Simulation summary

Q: What does r²SCAN give for Mn2SeTe [P-6m2]?
A: The largest on-site spin moment is 4.251 Bohr magnetons.

Task: estimate the PBEsol result for GdCuSb [P63/mmc].
Answer: largest on-site spin moment 6.971 Bohr magnetons

Q: What does r²SCAN give for Sr2MnReO6 [Fm-3m]?
A: The largest on-site spin moment is 4.420 Bohr magnetons.

Task: estimate the PBE result for Ni2Cu2N [P4/mmm].
Answer: largest on-site spin moment 0.266 Bohr magnetons

Q: What does r²SCAN give for CsBeCrF6 [P21/m]?
A: The largest on-site spin moment is 2.860 Bohr magnetons.

Q: What does r²SCAN give for MnO [I-4m2]?
A: The largest on-site spin moment is 4.173 Bohr magnetons.
Experimentally, MnO (Fm-3m) has an ordered moment of 4.61 μB (for Mn, at 2 K, by neutron diffraction, on a powder).

Task: estimate the PBE result for Na2Mn2AsSb [P4mm] (-1.2% uniaxial strain along [110]).
Answer: largest on-site spin moment 3.994 Bohr magnetons

Task: estimate the r²SCAN result for FeHfO3 [R-3].
Answer: largest on-site spin moment 3.484 Bohr magnetons

Q: What does HSEsol give for CrNiSe2 [P-3m1] (-0.8% [1-100] uniaxial strain)?
A: The largest on-site spin moment is 3.181 Bohr magnetons.

Q: What does r²SCAN give for Li2CoCl4 [Cmmm]?
A: The largest on-site spin moment is 2.617 Bohr magnetons.
When it is measured, the ordered moment is 2.1 μB (for Co, 1.5 K, zero-field neutron powder diffraction).

Q: What does PBEsol give for ordered Hf0.5Ti0.5VO4 [Pm] (biaxial ε∥ = +2.4%, (010) plane)?
A: The largest on-site spin moment is 0.923 Bohr magnetons.

Q: What does HSE06 give for BaFeO3 [Pm-3m] (sheared by +1.5% between the [001] and [110] axes)?
A: The largest on-site spin moment is 3.521 Bohr magnetons.

Q: What does PBE give for LuVB4 [Pbam]?
A: The largest on-site spin moment is 0.000 Bohr magnetons.

Task: estimate the LDA result for TiVO4 [P21/c] (biaxial ε∥ = +1.5%, (001) plane).
Answer: largest on-site spin moment 0.803 Bohr magnetons, strain energy 5.145 meV per atom and average in-plane normal stress (+ tensile, − compressive) 5.960 GPa

Task: estimate the PBE+U result for GdTl9S6 [I4/m].
Answer: largest on-site spin moment 6.860 Bohr magnetons

Task: estimate the r²SCAN result for Mn2Sb2Ga2O9 [Pbam].
Answer: largest on-site spin moment 3.700 Bohr magnetons

Task: estimate the PBE result for V3CrPt2Ni10 [Pmm2].
Answer: largest on-site spin moment 1.770 Bohr magnetons

Task: estimate the PBEsol result for TaRuCoPt [P4mm] (remark: doubtful).
Answer: largest on-site spin moment 0.002 Bohr magnetons

Task: estimate the AM05 result for CuNi2O4 [Fd-3m].
Answer: largest on-site spin moment 0.001 Bohr magnetons

Q: What does PBE give for Sc4Ni7Ga6 [Im-3m]?
A: The largest on-site spin moment is 0.000 Bohr magnetons.

Task: estimate the RPBE result for Sc2CrFeO6 [R3].
Answer: largest on-site spin moment 3.834 Bohr magnetons

Q: What does PBE give for Ni15Al4Sn [P4/mmm]?
A: The largest on-site spin moment is 0.290 Bohr magnetons.

Q: What does PBE+U give for NaGdTe2 [Fd-3m]?
A: The largest on-site spin moment is 6.880 Bohr magnetons.

Q: What does PBE+U give for Li3Fe4CdO8 [C2/m]?
A: The largest on-site spin moment is 4.280 Bohr magnetons.